Calculated properties

triclinic C18H4Cl4As4S4 (P-1) was studied in DFT-LDA, where its cell volume per atom equals 14.6 Å³ per atom.
Within GGA-PBEsol, beta-Li3TaO4 (C2/c) (at 2.5 GPa) (remark: doubtful) is found to have an orientationally averaged effective hole mass (harmonic average) of 1.779 m_e.
Within WC, trigonal CaMgCu2Sb2 (P-3m1) is found to have a D(E) averaged from about 0.2 eV below to about 0.2 eV above E_F of 0.102 states/eV per atom.
Within LAK, trigonal In3Y4BN8 (P3m1) (at 10 GPa) is found to have a computed minimum vertical band gap of 0.925 eV.
Within non-SCC DFTB (tight binding), cubic silica (Ia-3d) (-0.75% biaxial strain in the (111) plane) is found to have a cell volume per atom of 16.3 Å³ per atom. Experiment gives unstrained SiO2 (P3121) a volume of 12.62 Å³/atom (diffraction).
Within HSE06 hybrid DFT, tetragonal Cs2AuH5 (I4mm) (-1% biaxial strain in the (001) plane) is found to have an electron effective mass of 0.75 m_e.
Within GGA-PBEsol, Pb4CdTe5 (I4/mmm) is found to have a cell volume per atom of 32.2 Å³ per atom.
Ni3Si (Pm-3m) (+2% biaxial strain in the (110) plane) was studied in MS2, where its D(E) averaged from about 0.2 eV below to about 0.2 eV above E_F equals 0.573 states/eV per atom, its average electron speed at the Fermi level equals 1.659 10⁵ m/s, its strain energy E_s equals 11.98 meV/atom and its mean in-plane stress σ_∥ (positive = tensile) equals 8.989 GPa.
Ti2TaAlIr4Pt8 (Fmm2) (on the lattice of Ti2TaAlIr4Co8) was studied in r2SCAN meta-GGA, where its D(E) averaged from about 0.4 eV below to about 0.4 eV above E_F equals 0.373 states/eV per atom.
orthorhombic Ti3MoCo2Si2Ge (Imm2) was studied in r2SCAN meta-GGA, where its heat of formation equals -0.67 eV/atom.
Within r2SCAN meta-GGA, monoclinic Nb2NiPt (P2/m) is found to have a cell volume per atom of 15.2 Å³ per atom.
Ag2Zn5Al (Pbam) (+3% biaxial strain in the (010) plane, other dimensions held) was studied in vdW-DF2, where its computed E_gap equals 0.00 eV.
rhombohedral In3Ga4Sb4As3 (R3m) was studied in HSE06 hybrid DFT, where its computed E_gap equals 0.00 eV.
Within r2SCAN meta-GGA, monoclinic AgZnGaS3 (Cm) (+1% biaxial strain in the (001) plane) is found to have a strain energy E_s of 1.111 meV/atom and a mean in-plane stress σ_∥ (positive = tensile) of 0.897 GPa.
Within SCAN, NiAs-type PtSn (+3.6% shear strain between [11-20] and [1-100]) is found to have a D(E) averaged from about 0.2 eV below to about 0.2 eV above E_F of 0.344 states/eV per atom and an average electron speed at the Fermi level of 10.31 10⁵ m/s.
Within DFT-LDA, hexagonal W3GaC2 (P6_3/mmc) (at 16 GPa) is found to have a computed E_gap of 0.00 eV.
Within GGA-PBEsol, orthorhombic NdNi4Cu (Cmmm) (-0.75% biaxial strain in the (001) plane) is found to have a computed E_gap of 0.00 eV.
Ag5PO4F2 (Amm2) (+3% uniaxial strain along [100], other dimensions held) was studied in HSE06 hybrid DFT, where its mean NN distance equals 2.006 Å, its shortest F–neighbor distance in the first coordination shell equals 2.329 Å and its longest F–X distance (X = first-shell neighbor) equals 2.708 Å.
rhombohedral Pd2NiGe4 (R-3m) was studied in HSEsol, where its computed E_gap equals 0.00 eV.
Within GGA-PBEsol, hexagonal Y3Pt2AuIn3 (P-62m) is found to have a B_0 of 105 GPa.
Within GGA-PBEsol, a nanosheet of ordered NbS1.5Te0.5 (+1.6% uniaxial strain along a shortest lattice vector, other dimensions held) is found to have a D(E) averaged from about 0.2 eV below to about 0.2 eV above E_F of 0.832 states/eV per atom, a strain energy E_s of 1.568 meV/atom and a uniaxial stress as force per unit width (positive for tension) of 0.821 N/m.
Within GGA-PBEsol, tetragonal AgSe (I4/m) (+2.4% uniaxial strain along [001], other dimensions held) is found to have a D(E) averaged from about 0.2 eV below to about 0.2 eV above E_F of 0.340 states/eV per atom, a strain energy E_s of 5.459 meV/atom and a uniaxial stress (tension positive) of 2.960 GPa.
hexagonal Zr6CrSb2 (P-62m) (-0.5% uniaxial strain along [1-100]) was studied in r2SCAN meta-GGA, where its average strain perpendicular to the loading direction equals 0.219 %.
Within GGA-PBEsol, monoclinic Rb2CaSn2Se4 (C2/m) is found to have a heat of formation of -1.05 eV/atom.
Within DFT-LDA, SrCl2 (R-3m) (remark: doubtful: it relaxed to a cell whose proportions differ from the given one's by over 8%) is found to have an isotropic shear modulus μ (Hill approximation) of 9.28 GPa, a VRH Young's modulus of 24.98 GPa, a C11 of 52.96 GPa, a C12 of 29.12 GPa, a C13 of 20.52 GPa and a C33 of 24.61 GPa. In the lab, SrCl2 (fluorite, Fm-3m) shows a shear modulus of 14.69 GPa (300 K, Hill average from single-crystal constants, resonance).
Within r2SCAN meta-GGA, Sn4C3O (R-3m) is found to have a heat of formation of 0.71 eV/atom.
Within GGA-PBEsol, Na2LaScTe4 (P2/m) is found to have a transverse sound velocity v_t of the polycrystalline aggregate of 1.900 km/s and a Θ_D (elastic) of 200.3 K.
hexagonal Sc3IrCu2Al3 (P-62m) was studied in MACE-MPA-0 (machine-learned potential), where its B_0 equals 90 GPa.
triclinic C6H12N2PdS4 (P-1) (at 4.5 GPa) was studied in DD-r2SCANH, where its computed E_gap equals 3.90 eV.
Within r2SCAN meta-GGA, chalcopyrite CuGaS2 (I-42d) is found to have an electron effective mass of 0.17 m_e. In the lab, CuGaS2 (I-42d) shows an electron mass of 0.13 m_e (phase-shift-difference).
Within vdW-DF-C09, tetragonal Mg4LaGa3 (P4/mmm) is found to have a computed E_gap of 0.00 eV.
monoclinic Ba4SiI4 (C2/m) was studied in PET-MAD-S 1.6 (machine-learned potential), where its isotropic shear modulus μ (Hill approximation) equals 6.32 GPa, its VRH Young's modulus equals 15.77 GPa, its VRH Poisson's ratio equals 0.248, its polycrystalline longitudinal sound velocity equals 2.136 km/s, its transverse sound velocity v_t of the polycrystalline aggregate equals 1.236 km/s and its Θ_D (elastic) equals 112.1 K.